| Crystal | Symmetry | System | observed | Theory | Remark | Result |
|---|---|---|---|---|---|---|
| rhombohedral GeSb2Se2Te2 | R3m, rhombohedral | Cl_Se center (6-fold site), 1 in 8 | - | PBEsol | - | calculated largest gap near EF 0.294 eV; calculated energy of the lowest unoccupied state relative to the highest occupied state 0.000 eV |
| GaS | - | Fe_Ga center in a sheet, 1 in 18 | - | PBE | - | calculated largest gap near EF 0.778 eV; calculated energy of the lowest unoccupied state relative to the highest occupied state 0.075 eV |
| monoclinic NaCsH2O2 | Pm, monoclinic | neutral v_Na center, 48-atom cell | - | r2SCAN0 | - | calculated largest gap near EF 3.768 eV; calculated energy of the lowest unoccupied state relative to the highest occupied state 1.024 eV; net spin magnetisation per cell 1 μ_B; highest spin moment of any atom 0.291 μ_B |
| Ga2TeSe | - | Cd_Ga center (next to 1 Ga and 3 Te) in a sheet, 12.5% Cd | - | MS2 | - | calculated largest gap near EF 1.153 eV; calculated energy of the lowest unoccupied state relative to the highest occupied state 0.000 eV |
| Cd3S2Se | P3m1 | neutral S interstitial, 36-atom cell | - | HSE06@PBE | - | calculated largest gap near EF 1.452 eV; calculated energy of the lowest unoccupied state relative to the highest occupied state 1.452 eV |
| trigonal SnTiS3Se | P3m1, trigonal | neutral v_Se center, 24-atom cell | - | HSE06 | - | calculated largest gap near EF 0.481 eV; calculated energy of the lowest unoccupied state relative to the highest occupied state 0.481 eV |
| hexagonal ZnMgSe2 | P6_3mc, hexagonal | Cu_Zn center, 12.5% Cu | - | HSE06 | doubtful: the run may have ended in a false, metastable or unconverged electronic or spin state | calculated largest gap near EF 2.229 eV; calculated energy of the lowest unoccupied state relative to the highest occupied state 0.000 eV; net spin magnetisation per cell 0.000 μ_B; highest spin moment of any atom 0.000 μ_B |
| monoclinic Al4GaAs3Sb2 | Cm, monoclinic | Pb_Al center (next to 3 As and 1 Sb), 1 in 12 | - | PBEsol | - | calculated largest gap near EF 0.318 eV; calculated energy of the lowest unoccupied state relative to the highest occupied state 0.000 eV |
| MnO | R-3m | N substituting for O, under +4.5% of biaxial strain in the (0001) plane, 1 in 16 | undoped MnO (Fm-3m): band gap 3.7 eV | PBE | - | calculated largest gap near EF 0.778 eV; calculated energy of the lowest unoccupied state relative to the highest occupied state 0.000 eV |
| rock-salt ScN | Fm-3m, cubic | - | band gap 1.2 eV (rock salt, ARPES) | HSE03 | - | calculated largest gap near EF 0.756 eV; calculated energy of the lowest unoccupied state relative to the highest occupied state 0.756 eV |
| trigonal ZnHgS2 | P3m1, trigonal | Cd_Hg center, 1 in 9 | - | HSE06 | - | calculated largest gap near EF 1.729 eV; calculated energy of the lowest unoccupied state relative to the highest occupied state 1.729 eV |
| rhombohedral Al3InO6 | R3, rhombohedral | N_O center (4-fold site), 8.33% N | - | HSE06@PBE | - | calculated largest gap near EF 2.151 eV; calculated energy of the lowest unoccupied state relative to the highest occupied state 1.806 eV; net spin magnetisation per cell 1 μ_B; highest spin moment of any atom 0.264 μ_B |
| TiAsCl | - | neutral v_As center in a sheet, 36-atom cell | - | PBEsol | - | calculated largest gap near EF 0.281 eV; calculated energy of the lowest unoccupied state relative to the highest occupied state 0.000 eV |
| tetragonal Al3GaN4 | P-42m, tetragonal | neutral N_i center, under -3% of biaxial strain in the (001) plane, 32-atom cell | Al0.75Ga0.25N (alloy, wurtzite, P63mc): band gap 5.25 eV (film, 300 K, deep-UV photoluminescence) | PBEsol | - | calculated largest gap near EF 1.167 eV; calculated energy of the lowest unoccupied state relative to the highest occupied state 0.147 eV |
| 2H-SnS2 | - | P_S center, under -1.6% of biaxial strain in the (0001) plane, 12.5% P | undoped SnS2 (P-3m1): band gap 2.34 eV (indirect absorption edge at 5-300 K) | LDA | - | calculated largest gap near EF 0.353 eV; calculated energy of the lowest unoccupied state relative to the highest occupied state 0.000 eV |
| monoclinic Al3In2As5 | Cm, monoclinic | - | - | HSE03 | - | calculated largest gap near EF 1.400 eV; calculated energy of the lowest unoccupied state relative to the highest occupied state 1.400 eV |
| monoclinic BiSbO4 | C2/c | - | - | HSE06@PBE | - | calculated largest gap near EF 3.818 eV; calculated energy of the lowest unoccupied state relative to the highest occupied state 3.818 eV |
| monoclinic VTi2HfO8 | Pm, monoclinic | neutral Hf_Ti center (site 2 of 2), 24-atom cell | - | PBEsol | - | calculated largest gap near EF 1.219 eV; calculated energy of the lowest unoccupied state relative to the highest occupied state 0.000 eV |
| rhombohedral ZnHgSe2 | R3m, rhombohedral | - | - | PBE0 | - | calculated largest gap near EF 1.518 eV; calculated energy of the lowest unoccupied state relative to the highest occupied state 1.518 eV |
| GaAl2P3 | Imm2 | - | - | HSE06@PBE | - | calculated largest gap near EF 2.286 eV; calculated energy of the lowest unoccupied state relative to the highest occupied state 2.286 eV |
| hexagonal ZnS | - | Fe_Zn center, 5.56% Fe | undoped ZnS (2H, P63mc): band gap 3.91 eV (2 K, gap at Gamma) | HSE06 | doubtful | calculated largest gap near EF 3.202 eV |
| trigonal CdMgPI | P3m1, trigonal | under -1% of biaxial strain in the (0001) plane (on the ordered crystal's own axes) | - | r2SCAN | - | calculated largest gap near EF 0.769 eV; calculated energy of the lowest unoccupied state relative to the highest occupied state 0.769 eV |
| rhombohedral Ga2InAlS6 | R3, rhombohedral | - | - | LDA | doubtful | calculated largest gap near EF 1.123 eV; calculated energy of the lowest unoccupied state relative to the highest occupied state 1.123 eV |
| rhombohedral Sn3ZrS8 | R-3m, rhombohedral | Se_S center (next to 3 Sn), 1 in 16 | - | PBEsol | - | calculated largest gap near EF 0.530 eV; calculated energy of the lowest unoccupied state relative to the highest occupied state 0.530 eV |
| monoclinic ZrHf3O8 | P2/m, monoclinic | neutral v_Hf center (site 1 of 2), 24-atom cell | - | TPSS | - | calculated largest gap near EF 3.196 eV; calculated energy of the lowest unoccupied state relative to the highest occupied state 0.000 eV |
| 2H-SiC | - | P_C center, under -0.75% of biaxial strain in the (0001) plane, 1 in 18 | undoped SiC (2H, P63mc): band gap 3.2 eV | PBE | - | calculated largest gap near EF 1.648 eV; calculated energy of the lowest unoccupied state relative to the highest occupied state 0.000 eV |
| orthorhombic SiO2 | Ima2, orthorhombic | N_O center (site 3 of 3), 6.25% N | undoped SiO2 (hexagonal, P3121): band gap 8.9 eV (direct) | r2SCAN+D4 | - | calculated largest gap near EF 3.818 eV; calculated energy of the lowest unoccupied state relative to the highest occupied state 1.706 eV |
| tetragonal ZrO2 | P4_2/nmc, tetragonal | Ta_Zr center, 12.5% Ta | undoped ZrO2 (tetragonal, P42/nmc): band gap 5.8 eV | B3LYP | - | calculated largest gap near EF 4.206 eV; calculated energy of the lowest unoccupied state relative to the highest occupied state 1.240 eV; net spin magnetisation per cell 0.988 μ_B; highest spin moment of any atom 0.715 μ_B |
| half-Heusler SnPtTi | - | - | - | PBEsol | - | calculated largest gap near EF 0.811 eV; calculated energy of the lowest unoccupied state relative to the highest occupied state 0.811 eV |
| orthorhombic ZrHfO4 | Pban, orthorhombic | - | - | WC | - | calculated largest gap near EF 4.134 eV; calculated energy of the lowest unoccupied state relative to the highest occupied state 4.134 eV |
| rhombohedral Ag3SBr | R3, rhombohedral | Se_Br center, 14.3% Se | Ag3SBr (cubic anti-perovskite, Pm-3m): band gap 0.97 eV (film, photothermal deflection spectroscopy) | PBEsol | - | calculated largest gap near EF 0.509 eV; calculated energy of the lowest unoccupied state relative to the highest occupied state 0.000 eV |
| monoclinic Al3Ga2InN6 | Pm, monoclinic | - | - | HSE06@PBE | - | calculated largest gap near EF 3.098 eV; calculated energy of the lowest unoccupied state relative to the highest occupied state 3.098 eV |